First-principles data

| formula | space group | system | experimental value | functional | remark | result |
|---|---|---|---|---|---|---|
| Ti2CS MAX phase | - | - | shear modulus 125 GPa (211 MAX phase), Young's modulus 293 GPa (polycrystal, sound velocity), Poisson's ratio 0.16 (ultrasonic pulse-echo sound velocities) | HSE | - | rigidity modulus μ of the isotropic aggregate 147 GPa; effective isotropic Young modulus Y 355 GPa; isotropic transverse contraction ratio 0.203; c11 367 GPa; c12 113 GPa; c13 109 GPa |
| CaMgSi | Pnma | - | - | r²SCAN | - | ΔE_f -0.51 eV per atom |
| rock-salt europium sulphide | - | - | zone-centre LO phonon 33 meV, or 266 cm⁻¹ (approximate value) | DFT-LDA | the same as its TO mode, since it is a metal in this method | zone-centre longitudinal optic mode frequency 236 cm^-1 |
| BaIn2O4 | P21/c | r²SCAN-relaxed geometry | band gap 2.8 eV (monoclinic, powder, diffuse reflectance) | DD-RSH-CAM with spin-orbit coupling | - | theoretical E_g^dir 3.75 eV |
| δ′-LiAl3 | Pm-3m | - | a = 4.01 Å (δ' (L1_2), precipitate in Al-Li alloys) | r²SCAN | - | unit-cell parameter a 3.996 Å |
| alpha-manganese(II) molybdate | - | - | - | BLYP | - | μ_spin(Mn) 3.99 Bohr magnetons |
| α-TiPd | - | - | TiPd (Pm-3m): volume 16.08 Å³/atom (diffraction) | vdW-DF2 | - | average volume per atom 16.9 A^3/atom |
| ferrous orthotitanate | Imma | - | Fe2TiO4 (Fd-3m): band gap 2.12 eV | vdW-DF2 | - | theoretical bandgap 0.00 eV |